Computed values

compound & symmetry & case & method & remark & electron effective mass m* [mₑ] & measured \\
\hline
Tl$_{2}$CO$_{3}$ & C2/m & biaxially strained by +4.5% in the (010) plane & AM05 & - & 0.84 & - \\
BiTeF & P6$_{3}$mc & - & PBEsol+D3(BJ) & - & 0.25 & - \\
SnTiPb$_{2}$O$_{6}$ & P4/mmm & - & PBEsol+U & - & 0.30 & - \\
Rb$_{2}$SiF$_{6}$ & Fm-3m & - & PBEsol & - & 0.53 & - \\
SrCaHf2O6 & P4/mmm & at 3 GPa & PBEsol & - & 0.47 & - \\
ordered Hf$_{0.5}$Zr$_{0.5}$O$_{2}$ & Pc & biaxially strained by +2% in the (010) plane & PBEsol & - & 1.95 & - \\
ordered GeS$_{0.25}$Se$_{0.625}$Te$_{0.125}$ & Pm & -1% uniaxial deformation along [100] & LDA & - & 0.27 & - \\
GaN & P6$_{3}$/mmc & - & rev-vdW-DF2 & - & 0.20 & GaN (wurtzite, P63mc): electron mass 0.2 m_e \\
ordered InP$_{0.5}$As$_{0.25}$Sb$_{0.25}$ & Pm & - & mBJ & doubtful: the gap is so narrow that the bands may be inverted & 0.05 & - \\
PtSe2 & - & sheet, -0.5% uniaxial strain in its plane, at right angles to a shortest lattice vector & GFN1-xTB (tight binding) & doubtful & 0.44 & - \\
SnZrBa$_{2}$O$_{6}$ & P4/mmm & - & PBE & - & 0.31 & - \\
GaAl3P3As & Cm & - & PBEsol+D3(BJ) & doubtful & 0.33 & - \\